| crystal | space group | system | method | remark | result | measured |
|---|---|---|---|---|---|---|
| Mg₂PdZnGe₂(101) slab | P-4m2 | - | r2SCAN | - | specific surface energy 0.95 J/m^2 | - |
| HgZn₂AsI₃ | Pmm2 | - | HSE06 | - | calculated direct band gap 1.83 eV | - |
| K₄Sn₂Sb₂BrCl | R3m | temperature: 300 | r2SCAN+rVV10 | - | lattice thermal conductivity κL in the c direction at 300 K from the phonon BTE with the r2SCAN functional 0.85 W/(m K) | - |
| KPrSnTeSe₂ | P3m1 | - | r2SCAN+rVV10 | 4f moments left out | magnetization M 0.00 μ_B/atom | - |
| NaCu₂VO₄ | I-42m | - | r2SCAN+U | - | modulus of rigidity (G) 24 GPa; elastic modulus 65 GPa | - |
| TiSCl | Pmmn | - | rev-vdW-DF2 | - | magnetization M 0.00 μ_B/atom | - |
| Ti₂MoZn | Fm-3m | - | r2SCAN | - | magnetization M 0.00 μ_B/atom | - |
| Cu3AlGeS5 | P1 | - | r2SCAN | - | ε_elec from r2SCAN 8.79 | - |
| MgZn₂O₃ | P6₃mc | temperature: 300, grain: 20 | Boltzmann equation in r2SCAN | - | BTE-calculated mean phonon thermal conductivity κph at 300 K using the r²SCAN functional 35.05 W/(m K); lattice thermal conductivity along the least conductive direction at 300 K (BTE, r2SCAN) 25.69 W/(m K); ratio of maximum to minimum directional lattice thermal conductivity at 300 K from the Boltzmann transport equation with the r2SCAN functional 1.55; mean phonon Γ/ω at 300 K (r2SCAN BTE) 0.84 %; relative coherence contribution to the lattice thermal conductivity at 300 K (BTE, r2SCAN) 0.48 %; isotropically averaged lattice contribution to the thermal conductivity for a crystallite size of 20 nm at 300 K (DFT, r2SCAN) 9.4 W/(m K) | - |
| CaLuHf₂N₄ | Imma | - | r2SCAN, from the Fermi surface | - | average unscreened plasma frequency 4.98 eV | - |
| Na₂Sr₂(SO₄)₃ | I2₁3 | - | HSE06 | - | atomic volume 14.5 Å^3/atom | - |
| CaSc3O3N | Pm-3m | - | r2SCAN, from the optical spectrum | - | Drude plasma energy ħω_p 5.52 eV | - |
| ordered Cd₀.₁₅Zn₀.₈₅O | Pmm2 | - | PBE0 | - | atomic volume 12.5 Å^3/atom | - |
| TaCoCuAl | F-43m | - | r2SCAN | - | modulus of rigidity (G) 67 GPa; elastic modulus 180 GPa | - |
| YZrO₃(011) slab | C2 | - | r2SCAN | - | specific surface energy 0.93 J/m^2 | - |
| ZrNbAl6 | P4/mmm | (101) surface | r2SCAN | - | specific surface energy 1.82 J/m^2 | - |
| ordered Ge₀.₅Si₀.₅S₂ | I-4 | - | HSE06 | - | calculated direct band gap 3.82 eV; ρ_calc 2.69 g/cm3; E_compound − E_competing phases 38 meV per atom | - |
| Rb6Ag3O2 | P-3m1 | - | rev-vdW-DF2 | - | E_form -0.53 eV per atom | - |
| In₈GeO₈ | Fm-3m | - | PBEsol | - | ρ_calc 6.44 g/cm3; E_compound − E_competing phases 152 meV per atom; DOS(EF) 0.48 per eV per atom | - |
| luzonite-type InGa3P4 | P-43m | - | r2SCAN | - | E_form -0.46 eV per atom | - |
| V2O5 | P4 | - | HSE06 | - | calculated direct band gap 2.66 eV | V2O5 (Pmmn): smallest direct gap = 2.3 eV (powder, diffuse reflectance) |
| ScNb₃O₆ | R32 | - | HSE06 | - | calculated band gap 1.78 eV | - |
| Li₂NiAl₄ | Cmcm | - | r2SCAN | - | atomic volume 15.2 Å^3/atom | - |
| YMg₉ | R-3m | - | r2SCAN | - | atomic volume 23.8 Å^3/atom | - |